Compound, Symmetry, System, measured, Functional, Remark, Result
Bi2SbGaTe6, Cm, -, -, r²SCAN+rVV10, doubtful, density of states N(E) averaged over approximately EF ± 0.2 eV 0.100 states/eV per atom
ZnO, P4/mmm, -, "ZnO (wurtzite, P63mc): band gap = 3.4 eV (300 K)", HSEsol, "doubtful: the step to a band edge, which was taken from another method's bands, may not hold here", calculated E_gap 1.16 eV
hawleyite (CdS), -, -, "CdS (P63mc): Young's modulus = 45 GPa; CdS (hexagonal, P63mc): shear modulus = 15 GPa (293 K, polycrystal average from single-crystal data)", PBE, -, modulus of rigidity (Hill average) 17.35 GPa; VRH Young's modulus 46.96 GPa; elastic stiffness coefficient c11 66.44 GPa; elastic stiffness coefficient c12 46.95 GPa; elastic stiffness coefficient c44 25.51 GPa
Al2Co2Bi2O9, Pbam, -, -, PBE+U, -, formation energy per atom -2.12 eV per atom
PtNiGe, I-4m2, -1.5% biaxial strain in the (001) plane, -, PBE, -, atomic volume 15.4 Å^3/atom
Sn2Zr2SSe7, -, free-standing 2D crystal, -, PBEsol, -, vacuum work function 5.86 eV
bulk Janus 3R-MoSSe, -, -, "MoSSe (Janus 1H monolayer, P3m1): optical gap = 1.75 eV (monolayer, 77 K, photoluminescence)", PW91, -, calculated E_gap 0.66 eV
Sn2Cu3Ag3, Pm, "ε_[001] = +1.6%, uniaxial", -, PBEsol, -, length of lattice vector a 7.505 Å; lattice parameter b 4.465 Å; c lattice constant 7.778 Å; density 9.632 g cm⁻³; ⟨dNN⟩ 2.740 Å; minimum first-shell distance around Sn 2.749 Å